Bi12SiO20 (space group I23)
functional: rVV10
calculated VBM–CBM gap: 2.2 eV
observed: band gap 3.16 eV (powder, diffuse reflectance UV-vis absorption edge)

defect stannite In<sub>2</sub>HgTe<sub>4</sub>
functional: PBEsol, at 300 K with vibrations, on the crystal relaxed again in that
mean atomic volume: 35 Å³ per atom
observed: In2HgTe4 (I-4): volume 33.81 Å³/atom (diffraction)

alpha-Cr<sub>2</sub>O<sub>3</sub>
functional: PBE0
K<sub>0</sub>: 240 GPa
observed: bulk modulus 238 GPa (eskolaite, isothermal)

In<sub>3</sub>CuK<sub>2</sub>Se<sub>6</sub> (space group No. 15), after r2SCAN+rVV10 structural relaxation
functional: an optimally tuned hybrid with spin-orbit coupling
calculated VBM–CBM gap: 2.5 eV

L12 FePd3 (space group Pm-3m)
functional: rev-vdW-DF2
spin contribution to the Fe magnetic moment: 3.30 μB
spin contribution to the Pd magnetic moment: 0.35 μB
observed: ordered moment 2.73 μB (ordered AuCu3 type, for Fe), ordered moment 0.51 μB (powder, for Pd, 300 K, neutron diffraction with magnetization)

LuFe2O4 (space group R-3m)
functional: PBE0
mean atomic volume: 12 Å³ per atom
observed: volume 12.34 Å³/atom (diffraction)

wurtzite GaN
functional: revPBE+D3
remark: of the electrons alone, at long wavelengths
refraction index: 2.42
birefringence δ: 0.0387
observed: refractive index 2.3 (wurtzite, infrared)

NaScSe<sub>2</sub>O<sub>6</sub> (space group No. 62)
functional: revPBE
formation energy per atom: -1.6 eV atom⁻¹

Mn<sub>2</sub>BaAs<sub>2</sub> (space group No. 139)
functional: r²SCAN+D4
formation energy per atom: -1.0 eV atom⁻¹

AlB2-type CrB<sub>2</sub>
functional: BEEF-vdW
formation energy per atom: -0.4 eV atom⁻¹
observed: formation enthalpy -30 kcal/mol (hexagonal)

TlAsS2 (space group P21/c)
functional: HSE06+D3
calculated VBM–CBM gap: 2.1 eV
observed: band gap 1.8 eV (lorandite)

Th3P4-type Hf<sub>3</sub>N<sub>4</sub>
functional: r²SCANh
K<sub>0</sub>: 221 GPa
observed: bulk modulus 227 GPa (cubic (c-Hf3N4))